Simulation summary

- tetragonal Ca2NbNi3As4 (P-4m2): DFT (r2SCAN) a-axis lattice constant 4.129 angstrom, c-axis lattice parameter 10.11 angstrom
- orthorhombic MgYRh (Pnma), aluminum at the magnesium position, 1-in-8 replacement: DFT (r2SCAN) a-axis lattice constant 7.030 angstrom, b lattice parameter 4.108 angstrom, c-axis lattice parameter 8.463 angstrom, average of the 12 shortest interatomic distances from the doping site 3.006 angstrom, relative change in mean atomic volume -0.910 %
- tetragonal BaCu2Sb2 (P4/nmm): DFT (r2SCAN) a-axis lattice constant 4.687 angstrom, c-axis lattice parameter 10.74 angstrom, crystal density 7.149 g/cm^3, average nearest-neighbor distance ⟨d_NN⟩ 2.839 angstrom, shortest interatomic contact 2.653 angstrom
- L10 manganese aluminum, zirconium at the aluminum position, 1-in-16 replacement: DFT (r2SCAN) a-axis lattice constant 2.765 angstrom, c-axis lattice parameter 3.569 angstrom, average of the 12 shortest interatomic distances from the doping site 2.744 angstrom, relative change in mean atomic volume 1.793 %
- tetragonal Ba2AgZn4Ge3 (P-4m2): DFT (r2SCAN) a-axis lattice constant 4.537 angstrom, c-axis lattice parameter 10.59 angstrom
- Zn4Se3Te (Pmm2): r2SCAN+D3(BJ) a-axis lattice constant 4.112 angstrom, b lattice parameter 8.208 angstrom, c-axis lattice parameter 5.593 angstrom
- NaAuI4O12 (P1), Zr substituting for I (site 2 of 4), 1 in 8: hybrid DFT (HSE06) a-axis lattice constant 5.672 angstrom, b lattice parameter 6.918 angstrom, c-axis lattice parameter 8.034 angstrom, average of the 3 shortest interatomic distances from the doping site 2.005 angstrom, relative change in mean atomic volume -5.858 %
- cubic BaScO3 (Pm-3m): DFT (r2SCAN) a-axis lattice constant 4.175 angstrom
- tetragonal SrMg2InGe (I4mm): DFT (r2SCAN) a-axis lattice constant 4.578 angstrom, c-axis lattice parameter 12.16 angstrom
- orthorhombic OsOCl2 (Immm): r2SCAN+D3(BJ) a-axis lattice constant 3.591 angstrom, b lattice parameter 3.687 angstrom, c-axis lattice parameter 11.11 angstrom [experiment: a = 3.575 Å (on the paper's own axes)]
- orthorhombic Au3Sb2 (Ibam), tin at the antimony position, 1-in-12 replacement: DFT (r2SCAN) a-axis lattice constant 6.689 angstrom, b lattice parameter 11.40 angstrom, c-axis lattice parameter 5.906 angstrom, average of the 7 shortest interatomic distances from the doping site 2.882 angstrom, relative change in mean atomic volume -0.044 %
- hexagonal trinickel nitride, platinum at the nickel position, 1-in-18 replacement: DFT (r2SCAN) a-axis lattice constant 4.609 angstrom, c-axis lattice parameter 4.273 angstrom, average of the 2 shortest interatomic distances from the doping site 2.079 angstrom, relative change in mean atomic volume 2.661 %
- monoclinic Y3Se (C2/m): DFT (r2SCAN) a-axis lattice constant 6.599 angstrom, b lattice parameter 3.811 angstrom, c-axis lattice parameter 9.793 angstrom, crystal density 4.784 g/cm^3, average nearest-neighbor distance ⟨d_NN⟩ 3.067 angstrom, average bond length from Y to its 6 closest atoms 3.398 angstrom
- monoclinic CaAl4O7 (monocalcium dialuminate) (C2/c), lutetium at the calcium position, 1-in-4 replacement: DFT (r2SCAN) a-axis lattice constant 12.86 angstrom, b lattice parameter 8.873 angstrom, c-axis lattice parameter 5.441 angstrom, average of the 5 shortest interatomic distances from the doping site 2.275 angstrom, relative change in mean atomic volume -0.144 %
- CaTlI3, Cd substituting for Tl in a sheet, 1 in 6: hybrid DFT (HSE06) a-axis lattice constant 4.583 angstrom, b lattice parameter 12.87 angstrom, height difference Δz between the highest and lowest atoms 4.463 angstrom, average of the 5 shortest interatomic distances from the doping site 3.371 angstrom, relative change in area per atom -0.562 %
- wurtz-stannite AgCd2GaS4, platinum at the silver position, 1-in-4 replacement: hybrid DFT (HSE06) a-axis lattice constant 8.214 angstrom, b lattice parameter 6.853 angstrom, c-axis lattice parameter 6.645 angstrom, average of the 4 shortest interatomic distances from the doping site 2.463 angstrom, relative change in mean atomic volume -1.266 %